* RuPtAl4 intermetallic in R-3m: PBEsol+DMFT long-time d-shell moment in the paramagnet (maximum over sites) 0.031 μB, maximum short-time (τ = 0) d-shell moment 1.340 μB
* SnSe2 (stannic selenide) in Fdd2: PBEsol V/N 33.5 A^3/atom; vs measured: SnSe2 (P-3m1): volume 25.64 Å³/atom (diffraction)
* Nb2IrCo3 intermetallic in P63/mmc, neutral Co vacancy defect, cell size N_atoms = 36: r2SCAN (remark: doubtful: the cells may be in different spin or electronic states, so their differences needn't come from the stated change) mean outward relaxation of the nearest neighbours around the defect -0.040 angstrom, maximum host-atom displacement 0.199 angstrom
* Sn2PbCdTe4 in Cmmm: r2SCAN energy of mixing ΔE_mix (reference states: Pb3CdTe4 and Sn3CdTe4, both in space group Cmmm) -4.506 meV atom⁻¹
* radium strontium sulfide RaSr3S4 in Cmmm, Y at the Sr position (site 2 of 2), with 16.7% yttrium: r2SCAN a 8.673 angstrom, lattice parameter b 12.24 angstrom, lattice constant c 4.315 angstrom, average of the 6 shortest interatomic distances from the doping site 2.911 angstrom, relative change in volume per atom -3.894 %
* In4Al4S7I in P1, middle pair: PET-MAD-S 1.6 (machine-learned potential) E(pair) − E(isolated defects) 0.527 eV
* Ga4PAs2Sb in I-4: HSE06 conduction-band effective mass 0.08 m₀
* Ag4Al3, (100) film, about 11 Å thick ({211} on the underlying cubic axes), with Hg for the outermost Ag: HSE12s (remark: doubtful) near-Fermi-level density of states (DOS, window half-width ≈ 0.2 eV) 0.260 states/eV per atom
* Zr5CN4 in Immm, (010) surface plane, film thickness 6.9 Å: r2SCAN γ_surf 1.58 J/m2
* K2ScRuO6 in Fm-3m, neutral Sc-on-K antisite, 40-atom cell: r2SCAN mean outward relaxation of the nearest neighbours around the defect -0.083 angstrom, maximum host-atom displacement 0.221 angstrom
* CdCoOS, (100) slab, ~11 Å thick, indexed on the ordered crystal's axes: r2SCAN calculated energy gap 0.00 eV
* ScCoIn5 in P4/mmm, neutral Sc-on-Co antisite, 28-atom cell, from the pure elements: MACE-MPA-0 (machine-learned potential) defect formation enthalpy ΔHf 0.60 eV
* CoPt4Cu7 intermetallic in P2/m: MACE-MPA-0 (machine-learned potential) V/N 13.3 A^3/atom
* ScGe2 (scandium digermanide) in C2/c, neutral Ge vacancy defect (site 1 of 3), supercell of 48 atoms, under germanium-rich conditions: r2SCAN defect formation enthalpy ΔHf 1.12 eV
* Bi2Ge3O9 in P63/m, P substituting for O (next to 1 Ge), 1 in 18: PBEsol net spin magnetisation per cell 1 μB, largest local magnetic moment (spin contribution) 0.372 μB
* Be2BO3F in R-3c, Sn substituting for B, 1 in 6: r2SCAN (remark: doubtful: two programs disagree under PBEsol) largest local magnetic moment (spin contribution) 0.136 μB
* Ga5AlN5As in P3, In substituting for Ga (site 3 of 3), 6.67% In: PBEsol median of the optical transition energies 5.826 eV
* BaAg2GaGe in P4/nmm: r2SCAN V/N 23.2 A^3/atom
* Zr2Sn2FeNi intermetallic in P4212: PET-OMat-S (machine-learned potential) bulk modulus 114 GPa
* ScPd2Cu in Fmmm: r2SCAN V/N 15.2 A^3/atom
* UB2O6 in C2, sheet, 1 layer: r2SCAN+D4 valence band maximum below the vacuum level 8.24 eV
* cerium iron phosphide CeFe2P2 in I4/mmm, (100) surface plane, film thickness 7.6 Å: PBEsol near-Fermi-level density of states (DOS, window half-width ≈ 0.2 eV) 1.109 states/eV per atom
* rubidium gold oxide Rb4Au2O in C2/m, (010) surface plane, film thickness 10.8 Å: mBEEF valence band maximum below the vacuum level 2.90 eV
* Ga6P2As3Sb in Pm, Si at the Ga position (next to 1 As and 3 P), 1-in-12 replacement: SCAN (remark: doubtful: it includes the strain energy of another functional's geometry) substitutional energy 1.48 eV